crystal & space group & system & theory & remark & result & measured \\
\hline
tetragonal Cu16Ge8MgS32Zn7 & #111 & - & r2SCANh & - & net magnetization 0.0 Bohr magnetons per atom & - \\
Cu2GaAlTe4 & I-4 & - & HSE06 with spin-orbit coupling & - & calculated energy band gap 1.4 eV & Cu2GaAlTe4 (alloy, I-42d): band gap 1.45 eV (nanostructure) \\
monoclinic Co3Pd4(112) & #12 & - & r²SCAN & on (112), C next to Co, H to Co and Pd & activation barrier Ea for CH4(ads) dissociation calculated with the r2SCAN functional 1.09 eV; kinetic barrier to dissociative adsorption of CH4 gas with the r2SCAN meta-GGA 0.993 eV; r2SCAN TS energy for CH4 dissociation relative to the gas-phase molecule and clean surface 0.99 eV & - \\
CuPt-ordered InGaP2 & R3m & - & r²SCAN & - & crystallographic density Dx 4.45 g/cm3; formation energy with respect to competing phases 42 meV per atom; cohesion energy 3.41 eV/atom & - \\
tetragonal CdCu4S8Sn2Zn & #111 & - & HSE & - & mean atomic volume 21 Å³ per atom & - \\
rhombohedral ScBr (scandium monobromide) & #166 & nonmagnetic calculation & r2SCAN+D4 & - & crystallographic density Dx 3.92 g/cm3; Fermi-level density of states 2.175 per eV per atom & - \\
Cu2MgSiSe4 & Pmn21 & - & HSE06 with spin-orbit coupling where it matters, at 300 K & - & density of states effective mass of holes calculated with the HSE06 hybrid functional 0.87 m₀ & - \\
anatase TiO2 & I41/amd & - & r2SCAN+U+rVV10 & - & net magnetization 0.0 Bohr magnetons per atom & - \\
cubic NRh2Zr4(110) & #227 & - & GGA-PBEsol & - & specific surface energy 2.2 J m-2 & - \\
CaB4 & P4/mbm & (201) surface & DFT-LDA & - & specific surface energy 2.1 J m-2 & - \\
tetragonal Ba8O24Ti7Zr & #107 & - & r2SCAN+rVV10 & - & net magnetization 0.0 Bohr magnetons per atom & - \\
VMo2O6 & P42/mnm & - & r²SCAN & - & bulk modulus K 264 GPa & - \\
cubic GePtZn & #216 & - & r²SCAN & - & bulk modulus K 133 GPa & - \\
orthorhombic Bi4Cu4Se9 & #62 & - & r2SCAN+rVV10 & - & crystallographic density Dx 7.37 g/cm3; formation energy with respect to competing phases 24 meV per atom; cohesion energy 3.31 eV/atom & - \\
orthorhombic GeNiZr & #62 & - & r²SCAN & - & elongation of the crystal's equilibrium form 1.04; equilibrium morphology flatness 1.06; percentage of total facet area from the dominant form in the equilibrium morphology 20 %; Wulff-averaged surface energy 1.94 J m-2; formation energy at a particle size of 5 nm -0.585 eV/atom; Wulff shape sphericity Ψ 0.95 & - \\
tetragonal SSe3Zn4 & #121 & - & DD-RSH-CAM with spin-orbit coupling & - & calculated energy band gap 3.1 eV & - \\
RbFe2P2 & I4/mmm & - & revTPSS & - & enthalpy of formation -0.4 eV/atom & - \\
tetragonal Ga2MgN4Si & #121 & - & r2SCAN+U, scaled to measurement & - & Mn²⁺ emission energy (r2SCAN+U) 1.98 eV & - \\
cubic Hf2MoPd & #225 & - & r²SCAN & - & mean atomic volume 18 Å³ per atom & - \\
rhombohedral AlIn3O6 & #148 & - & r²SCAN & - & shear modulus μ 78 GPa; elastic modulus (E) 205 GPa & - \\
orthorhombic Li2O (lithium oxide) & #62 & substitutional phosphorus on the oxygen site & the study of a defect (r2SCAN, along one configuration coordinate) & - & full width at half height of the defect luminescence band at 300 K 0.70 eV; defect Huang-Rhys factor S 14.2 & - \\
Y3S4 & P63/m & - & r²SCAN & - & mean atomic volume 29 Å³ per atom & - \\
A15 Nb3Si & Pm-3n & dilute Pt solute & r²SCAN & - & enthalpy of dissolution per Pt atom -2.44 eV; platinum solution energy E_sol at saturation -0.43 eV; change in crystal volume on incorporating a single platinum impurity 3.3 Å³ & - \\
BeP2 & C2/c & Cr on P's site & the study of a defect (r2SCAN, against HSE06's band edges) & - & ΔHf of the defect at EF = E_VBM + Eg/2 in its most favorable growth limit 3.43 eV & - \\
ScFe2SiC & Cmcm & (112) surface & r²SCAN & - & WF 4.4 eV & - \\
defect chalcopyrite zinc gallium telluride & #82 & neutral missing zinc atom, Zn-rich conditions & r2SCAN+rVV10 & - & energy of formation 2.4 eV & - \\
orthorhombic Al3Co2La3 & #63 & - & r2SCAN, from the Fermi surface & - & average plasma frequency 2.11 eV & - \\
monoclinic As3Ga5Te3 & #8 & - & r²SCAN & - & enthalpy of formation -0.4 eV/atom & - \\
calcium carbide-I & #139 & - & B3LYP & - & enthalpy of formation -0.2 eV/atom & formation enthalpy -62.7 kJ/mol, or -0.217 eV/atom (298 K) \\
2H-molybdenum disulfide & - & - & G0W0 with spin-orbit coupling & - & calculated energy band gap 1.4 eV & - \\
rock-salt yttrium monosulfide & - & - & r²SCAN & - & bulk modulus K 100 GPa & bulk modulus 93 GPa (powder, high-pressure energy-dispersive XRD) \\
L12 TiPt3 & Pm-3m & - & r²SCAN & - & shear modulus μ 117 GPa; elastic modulus (E) 306 GPa & - \\